First-principles data

crystal	space group	case	theory	remark	result	experimental value
ScGe2TaO6	Amm2, No. 38	-	r2SCAN	-	lowest optical-branch frequency at the BZ center (negative for an imaginary mode) 88.58 1/cm	-
Ca2Mg2PAsI2	P2/m, No. 10	-	PET-MAD-S 1.6+D3(BJ) (machine-learned potential)	-	formation enthalpy -1.38 eV per atom	-
Hf4Ga2CN	P-3m1, No. 164	-	LDA (VWN)	doubtful: the average over energy may be far from the value at the Fermi level itself, and can even change the other way	near-Fermi-level density of states (DOS, window half-width ≈ 0.2 eV) 0.339 states/eV per atom	-
Mg2Cd2SeS3	Pmm2	-	LDA	-	directionally averaged hole effective mass (harmonic mean) 0.455 m_0; mixing energy relative to MgCdS2 and MgCdSe2 in the Pmmn structure 13.23 meV/atom	-
ordered Cd0.4Zn0.6Te	I-4m2, No. 119	[100]–[001] shear strain: +2.4%	HSE06	-	calculated lowest direct band-gap energy E_dir 1.757 eV; elastic strain energy 1.471 meV/atom; shear stress 0.625 GPa	Cd0.4Zn0.6Te (alloy, zincblende, F-43m): optical gap 1.7 eV (film, direct, thermally evaporated, annealed at 400 C in Ar, UV-VIS-NIR spectroscopy)
ordered BeGeP1.5Sb0.5	C2, No. 5	-	PBEsol	-	calculated Eg 0.28 eV	-
barium lanthanum niobium oxide Ba2LaNbO6	C2/m, No. 12	ε = +2% along [010], all other strain components zero	vdW-DF-C09	-	elastic strain energy 3.920 meV/atom; longitudinal stress in uniaxial tension (+) or compression (−) 3.855 GPa	-
Y-Ag-Ga compound Y3AgGa2	P4/mmm, No. 123	-	r2SCAN	-	mass per unit volume 6.151 g cm⁻³; average distance from each atom to its closest neighbor 3.091 Å; cell parameter a 3.537 Å; unit cell dimension c 11.09 Å; average distance from the Y site to its first coordination shell 3.272 Å	-
SnO (tin monoxide)	Pmn21, No. 31	-	r2SCAN	-	calculated lowest direct band-gap energy E_dir 2.390 eV	SnO (P4/nmm): smallest direct gap 2.27 eV
lanthanum yttrium bismuth telluride LaYBiTe	Cm, No. 8	-	PBEsol	-	near-Fermi-level density of states (DOS, window half-width ≈ 0.4 eV) 0.484 states/eV per atom	-
LaPdPt4	Cmmm	-	r2SCAN	-	formation enthalpy -0.78 eV per atom	-
CdTe (cadmium telluride)	C2, No. 5	-	PBEsol	-	average volume per atom 30.3 A^3/atom	CdTe (F-43m): volume 34.01 Å³/atom (diffraction)